DFT results

crystal & symmetry & case & measured & functional & remark & result \\
\hline
Mg2Sn2GeO8 & C2/m, no. 12 & point defect Ga_Sn, on 1 of 4 sublattice sites & - & r2SCAN & - & lattice constant a 11.68 Å; lattice constant b 3.062 Å; lattice constant c 9.846 Å; mean distance from the doped site to its 6 nearest neighbours 2.078 Å; change in volume per atom -1.840 % \\
CaRu4Sn6 & I-42m, no. 121 & point defect Bi_Sn (site 1 of 2), on 1 of 18 sublattice sites & - & r2SCAN & - & substitution energy 0.25 eV \\
Y4As2PSb & Cmmm, no. 65 & - & - & PET-MAD-S 1.6 (machine-learned potential) & - & bulk modulus 71 GPa \\
FeCo4Ni3B4 & Amm2, no. 38 & point defect Mn_Co (next to 4 B, 2 Co and 9 Ni), on 1 of 12 sublattice sites & - & MACE-MPA-0 (machine-learned potential) & - & substitution energy -0.12 eV \\
LaSnSe & I4/mmm, no. 139 & - & - & r2SCAN & - & energy of formation -1.54 eV/atom \\
Pt2Pd3Cu(110) & P4/mmm, no. 123 & slab thickness = 7.8 Å & - & r2SCAN & - & surface energy 1.83 J/m2 \\
SrCaMg4Ag2 & Pmm2, no. 25 & - & - & r2SCAN & - & mean distance from Mg to its 6 nearest neighbours 2.941 Å \\
HfZrSe2Te2 & P-3m1, no. 164 & point defect V_Zr^0, periodic cell with 48 atoms & - & HSE06+D3(BJ) & doubtful: the cell, or its vacuum, may be too small for this result & density of states within about 0.4 eV of the Fermi level 0.092 states/eV per atom \\
NbMn8Ru3 & P3m1, no. 156 & point defect V_Ru^0 (next to 12 Mn, 3 Nb and 1 Ru), periodic cell with 36 atoms & - & r2SCAN+rVV10 & - & density of states within about 0.4 eV of the Fermi level 1.081 states/eV per atom \\
Ti10Si7 & P-31m, no. 162 & point defect As_Si (12-fold site), on 1 of 14 sublattice sites & - & r2SCAN+D3(BJ)-ATM & - & substitution energy -0.71 eV \\
YNiP2(100) & I-4m2, no. 119 & slab thickness = 5.7 Å & - & OFR2 & - & work function 3.81 eV \\
OsRuP4 & P2/m, no. 10 & point defect Co_Ru, on 1 of 8 sublattice sites & - & HSE06 & - & calculated widest gap near the Fermi level 1.056 eV; calculated gap between filled and empty levels 1.056 eV; net spin moment of the cell 1 μB; largest spin moment on one atom 1.018 μB \\
cristobalite-type GeO2 & P4_12_12, no. 92 & - & GeO2 (P42/mnm): volume 9.23 Å³/atom (diffraction) & PET-OMat-S (machine-learned potential) & - & volume 15.8 Å³/atom \\
CsFe2Se3(110) & Cmcm, no. 63 & slab thickness = 7.4 Å & - & PBEsol & - & mean distance to the nearest neighbour 2.453 Å; distance between the film's outermost nuclei 5.531 Å; shortest distance between two atoms 2.229 Å \\
Sn2ZrF8 & C2/m, no. 12 & ultrathin sheet, 2-layer stack & - & HISS & - & calculated smallest direct gap 5.970 eV \\
CaCoSb2 & P4/nmm, no. 129 & - & - & HSE06 & - & calculated band gap 0.00 eV \\
Ca2LaZn2Ga2 & R-3m & (11-20) surface, 8.8 Å film & - & r2SCAN+D3(BJ) & - & density of states within about 0.2 eV of the Fermi level 0.587 states/eV per atom \\
Na2CdGeO4 & I-4, no. 82 & - & - & PBEsol & - & volume 14.5 Å³/atom \\
LaFeSi2(001) & Cmcm, no. 63 & slab thickness = 4.0 Å & - & HSE12s & - & calculated band gap 0.00 eV \\
MoP & - & (110)-cut slab, thickness ~8 Å, As replacing the outermost P atoms & - & TM & - & work function 4.40 eV \\
Co2V2O7(010) & C2/m, no. 12 & slab thickness = 8.5 Å & - & r2SCAN+rVV10 & - & ionization energy 5.93 eV \\
MoNiCu(11-20) & P-6m2, no. 187 & slab thickness = 4.1 Å & - & HISS & doubtful: it includes the strain energy of another functional's geometry & surface energy 2.34 J/m2 \\
Rh3In4 & R-3m, no. 166 & point defect V_Rh^0 (14-fold site), 28-atom cell, Rh-rich growth conditions & - & PET-OMat-S (machine-learned potential) & - & defect formation energy 0.64 eV \\
In3Ga3P4Sb2 & Cm, no. 8 & - & - & MACE-MPA-0 (machine-learned potential) & - & energy of formation -0.22 eV/atom \\
TiAl & I41/amd & - & TiAl (δ): formation enthalpy -73.9 kJ/mol & PET-MAD-S 1.6 (machine-learned potential) & - & energy of formation -0.38 eV/atom \\
Sc2PdZn5 & P2_1/m, no. 11 & point defect V_Zn^0 (10-fold site), 32-atom supercell, referenced to the pure elements & - & r2SCAN & doubtful: it includes the strain energy of another functional's geometry & defect formation energy 0.60 eV \\
GaAl2B2P3N2 & Imm2, no. 44 & - & - & LAK & - & density of states within about 0.4 eV of the Fermi level 0.062 states/eV per atom \\
Cs2MgFeC6N6 & Fm-3m & neutral N vacancy, 32-atom cell & - & PBEsol & - & calculated widest gap near the Fermi level 1.899 eV; calculated gap between filled and empty levels 0.136 eV \\
TlFeBr3 & Pnma & - & - & HSE06 & doubtful: it includes the strain energy of another functional's geometry & energy of formation -1.00 eV/atom \\
Ni6Sn7Bi & Pm, no. 6 & - & - & r2SCAN & - & lattice constant a 5.237 Å; lattice constant b 4.081 Å; lattice constant c 12.05 Å \\
YW4O12 & I4/mmm & neutral W interstitial, 34-atom cell & - & HSE06 & - & density of states within about 0.4 eV of the Fermi level 0.266 states/eV per atom \\
Au3SnP7 & P2_1/m, no. 11 & point defect Sb_Sn, on 1 of 4 sublattice sites & - & PET-OMat-S (machine-learned potential) & - & substitution energy 0.72 eV \\